Crystal & Space group & System & lab value & Theory & Result \\
\hline
YGaI2Cl2 & P-1 & -1% biaxial strain in the (001) plane & - & r²SCAN+rVV10 & lattice constant a 7.732 Å; lattice constant b 7.956 Å; lattice constant c 8.361 Å; density 3.872 g/cm³; mean distance to the nearest neighbour 2.811 Å; shortest distance from Ga to its first shell of neighbours 2.940 Å \\
tetragonal Cu$_{3}$Co$_{3}$Fe$_{2}$ & P$\bar{4}$m2, tetragonal & under uniaxial strain of -1% in the [110] direction & - & GGA-PBEsol & lattice constant a 3.536 Å; lattice constant c 6.981 Å; density 9.116 g/cm³; mean distance to the nearest neighbour 2.470 Å; shortest distance from Fe to its first shell of neighbours 2.455 Å; longest distance from Fe to its first shell of neighbours 2.513 Å \\
rhombohedral NaNCO & R3m, rhombohedral & -2.4% (0001) biaxial strain & unstrained NaNCO (F5_1 type, R3m): density = 1.937 g/cm³; unstrained NaNCO (R3m): a = 3.576, c = 15.1 Å & GGA-PBEsol & lattice constant a 3.521 Å; lattice constant c 15.27 Å; density 1.976 g/cm³; mean distance to the nearest neighbour 1.506 Å; shortest distance from Na to its first shell of neighbours 2.412 Å; longest distance from Na to its first shell of neighbours 2.453 Å \\
Sr₂HfIrO₆ & C2/m, No. 12 & - & - & r²SCAN & lattice constant a 9.819 Å; lattice constant b 5.661 Å; lattice constant c 5.719 Å; density 8.237 g/cm³; mean distance to the nearest neighbour 2.115 Å; β of the conventional cell 125.5 ° \\
monoclinic In$_{6}$S$_{7}$ & P2$_{1}$/m, monoclinic & under uniaxial strain of -0.8% in the [010] direction & In6S7 (P21/m): a = 9.09, b = 3.887 Å (crystal structure determination, on the paper's own axes) & r²SCAN & lattice constant a 9.185 Å; lattice constant b 3.877 Å; lattice constant c 17.43 Å; density 4.995 g/cm³; mean distance to the nearest neighbour 2.607 Å; shortest distance from In to its first shell of neighbours 2.538 Å \\
hexagonal AgYO$_{2}$ & P6$_{3}$/mmc, hexagonal & - & - & GGA-PBEsol & lattice constant a 3.488 Å; lattice constant c 12.25 Å; density 5.887 g/cm³; mean distance to the nearest neighbour 2.090 Å \\
Hf4ZrSnN8 & Amm2 & +1.2% uniaxial strain along [010] & - & r²SCAN & lattice constant a 10.49 Å; lattice constant b 3.138 Å; lattice constant c 10.30 Å; density 10.15 g/cm³; mean distance to the nearest neighbour 2.154 Å; shortest distance from Sn to its first shell of neighbours 2.149 Å \\
orthorhombic In$_{4}$N$_{2}$PSb & Amm2, orthorhombic & - & - & r²SCAN & lattice constant a 3.892 Å; lattice constant b 7.989 Å; lattice constant c 11.38 Å; density 6.007 g/cm³; mean distance to the nearest neighbour 2.343 Å \\